First-principles data

With HSE06, we obtain for InGa4N2As3 [R3m] (+1.2% uniaxial strain along [11-20]) a theoretical band gap of 0.00 eV.

Calculations on CdHfF6 [R-3] (on the lattice of CoHfF6) with HSE06 yield a theoretical band gap of 8.01 eV.

With DD-r²SCANH, we obtain for ordered Ba0.5Sr0.5SeO4 [P-3m1] (on the lattice of BaSrS2O8) a theoretical band gap of 8.22 eV.

Calculations on Hf3Pd4Si4 [Immm] with vdW-DF2 yield a theoretical band gap of 0.00 eV.

With LDA, we obtain for CsRbBi3 [Fmmm] a theoretical band gap of 0.00 eV.

Calculations on SrMgPd4Sn2 [R-3m] with rSCAN yield a theoretical band gap of 0.00 eV.

Calculations on NaSr2Ca2B3N6 [Fmmm] with HSE06 yield a theoretical band gap of 3.16 eV.

Calculations on CdAl2O4 [P21/m] (-1% biaxial strain in the (001) plane) with HSE06 yield a theoretical band gap of 4.16 eV.

Calculations on ScAu6Zn [C2/m] (C2/m order) with PBEsol yield a theoretical band gap of 0.00 eV.

Calculations on K2MgCl2I2 [I4/mmm] (at 1.5 GPa) with HSE06 yield a theoretical band gap of 4.88 eV.

Calculations on ordered SrAl0.5Ga0.5SnH [P3m1] with PBEsol yield a theoretical band gap of 0.51 eV.

Calculations on C2H6Hg2O6S2 [C2/c] (at 6 GPa) with RS-DDH yield a theoretical band gap of 5.27 eV.

With HSE06, we obtain for Pb5SnZnSe7 [R3m] a theoretical band gap of 0.59 eV.

Calculations on U3O8 [Cmmm] (started as Cmmm) with r²SCAN yield a theoretical band gap of 0.26 eV. Measurements on U3O8 (Amm2) find a band gap of 1.89 eV (film, UV-vis spectroscopy).

Calculations on ordered RbCuS0.5Te0.5 [Amm2] with LDA yield a theoretical band gap of 1.27 eV.

Calculations on Fe6InSb [P4/mmm] with HSE12 yield a theoretical band gap of 0.00 eV.

Calculations on TiS [P-6m2] with GFN1-xTB (tight binding) yield a theoretical band gap of 0.00 eV.

With PBE0, we obtain for AsFCl2 [Cm] (at 1 GPa) a theoretical band gap of 5.10 eV.

Calculations on ordered In0.5Al0.5As [P3m1] with GW (G0W0@r²SCAN) yield a theoretical band gap of 1.54 eV.

Calculations on C6H12Te2 [P-1] with HSE06+D3(BJ) yield a theoretical band gap of 1.53 eV.

With HSE06, we obtain for Nb6MgPd3 [Amm2] a theoretical band gap of 0.00 eV.

Calculations on Hf3TaSe8 [R-3m] with HSE06+D3(BJ) yield a theoretical band gap of 0.00 eV.

Calculations on CsTlSe [P4/nmm] with PBEsol yield a theoretical band gap of 0.96 eV.

Calculations on MnAg3 [Pm-3m] (on the lattice of MnPt3) with PBEsol+DMFT yield a theoretical band gap of 0.00 eV.